Simulation summary

Compound  Space group  System  Theory  Remark  Result  experimental value
geikielite (magnesium metatitanate)  -  -  rigid-ion Morse (force field)  -  bulk modulus B0 165 GPa  bulk modulus 161 GPa (single crystal, high-pressure single-crystal X-ray diffraction)
aluminium arsenate  I-4  in the AlPO4 lattice  HSE06@PBE  -  calculated smallest direct gap 6.510 eV  -
NaBa4Bi3O  I4/mcm  +3% axial strain along [001] at fixed cross-section  MACE-MPA-0 (machine-learned potential)  -  strain energy Es 4.967 meV atom⁻¹; uniaxial stress (tension positive) 1.438 GPa  -
ordered Ba0.5Sr0.5ZrO3  R3m  -  rigid-ion Morse (force field)  doubtful  mean atomic volume 15 A^3/atom  -
1T-SnSSe  -  +0.75% isotropic strain within the (0001) plane  MS2  -  calculated band gap 1.0 eV  SnSSe (alloy, P-3m1): band gap 1.59 eV (nanostructure, diffuse reflectance)
ordered In1.25Ga0.75O3  P1  -1% isotropic strain within the (001) plane  PET-OMAD-S (machine-learned potential)  -  mean atomic volume 11 A^3/atom  -
Ti2WRu3  Cmmm  -1.5% axial strain along [100] at fixed cross-section  PET-MAD-S 1.6 (machine-learned potential)  -  strain energy Es 2.988 meV atom⁻¹; uniaxial stress (tension positive) -4.367 GPa  -
ZnHfO3  R3c  shear strain of +3% between the [11-20] and [0001] directions  PET-MAD-S 1.6 (machine-learned potential)  -  strain energy Es 2.742 meV atom⁻¹; shear stress σs 2.504 GPa  -